Compound, Space group, System, Functional, Remark, Result, measured
tetragonal O2 Pb1 S1 Ti1, "P4mm, tetragonal", at 10 GPa, DFT (r2SCAN), doubtful, electron effective mass 0.80 m0, -
In4GaAlAs6, Cm, at 2 GPa, DFT (LDA), -, volume 25 A^3/atom, -
Nb4Al3C6, P63/mmc, -, DFT (r2SCAN), -, formation enthalpy -0.5 eV per atom, -
orthorhombic O3 Sr1 Ti1, "Imma, orthorhombic", -, DFT (PBE), doubtful, hole conductivity effective mass (directional harmonic mean) 1.455 m0, -
SiCO4, P63mc, -, PBE0@PBE, -, theoretical E_gap 8.3 eV, -
β-Si3N4, -, -1.6% biaxial strain in the (10-10) plane, DFT (PBEsol), -, volume 10 A^3/atom, "unstrained Si3N4 (P63/m): volume = 10.40 Å³/atom (295 K, diffraction)"
rocksalt YAs, "Fm-3m, cubic", -, DFT (PBEsol), -, DOS near E_F (about ±0.2 eV) 0.117 states/eV per atom; free-carrier plasma energy averaged over all directions 2.553 eV; direction-averaged ρλ 55.46 10⁻¹⁶ Ω m², -
EuAs2P8, Cmc21, -, PBE+U, -, largest on-site spin moment 6.740 μB, -
orthorhombic Nb2 O5, "Pmm2, orthorhombic", +0.8% biaxial strain in the (010) plane, PET-OMat-S (machine-learned potential), -, volume 13 A^3/atom, unstrained Nb2 O5 (C2/c): volume = 11.91 Å³/atom (diffraction)
Hf4 S3 Se2 Te3, -, atomically thin sheet, DFT (PBE), -, workfunction 4.9 eV, -
rhombohedral C1 Ge1 Si2, "R3m, rhombohedral", "+4.5% biaxial strain in the (0001) plane, other dimensions held", RPBE, -, DOS near E_F (about ±0.2 eV) 0.062 states/eV per atom, -
tetragonal Ba1 O6 Sr1 Ti2, "P4/mmm, tetragonal", "+2.4% uniaxial strain along [100], other dimensions held", DFT (PBEsol), -, electron effective mass 0.56 m0, -
Pd4GeSi3, Pm, "-3% biaxial strain in the (010) plane, other dimensions held", SevenNet-l3i5 (machine-learned potential), -, E(ε) − E(0) 30.20 meV per atom; mean in-plane stress (negative in compression) -11.14 GPa, -
TiSiC2, R3m, +1% uniaxial strain along [0001], PET-OMat-S (machine-learned potential), -, minimum optical phonon frequency ω_min at the Γ point (imaginary modes negative) 155.4 cm^-1, -
VNiSi, F-43m, +4.5% biaxial strain in the (111) plane, LDA (VWN), -, net magnetic moment μ 0.3 Bohr magnetons per atom, -
NaAgB2S4, I422, -, PET-OMat-S (machine-learned potential), -, formation enthalpy -0.4 eV per atom, -